HSE06 hybrid DFT run on ThSeF2 (space group Pmmn), in the ThSF2 lattice (remark: without LO-TO splitting) finished: highest zone-center phonon = 427 cm⁻¹
DFT-LDA run on Ti3Co4Zn (space group R-3m) finished: magnetic moment = 0.13 μB per atom
MS2 run on LaAgZn2 (space group F-43m), on the lattice of ScAgZn2 finished: density of states within about 0.2 eV of the Fermi level = 0.280 states/eV per atom, mean Fermi velocity = 5.621 10⁵ m/s
HSE06 hybrid DFT run on silver cadmium tin telluride (Ag2CdSnTe4) (space group I-42m) finished: theoretical smallest direct gap = 0.606 eV, hole mass (harmonic mean over directions) = 0.171 m_e
r2SCAN+rVV10 run on ScNbFe4 intermetallic (space group F-43m) finished: magnetic moment = 1.18 μB per atom; vs observed: Sc0.5Nb0.5Fe2 (alloy, P63/mmc): saturation moment per atom = 0.1433 μB (4 K, magnetometry)
PBE0-1/3 run on Cu2SiS3 (space group Cmc2_1), biaxially strained by -2% in the (001) plane finished: lowest optical phonon at the zone centre (negative if imaginary) = 68.46 cm⁻¹
r2SCAN meta-GGA run on In2SbAsS6 (space group Pmn2_1) finished: bulk modulus = 23 GPa
DFT (PBEsol) run on magnesium mercury telluride (Mg3HgTe4) (space group Cmmm) finished: density of states within about 0.2 eV of the Fermi level = 0.321 states/eV per atom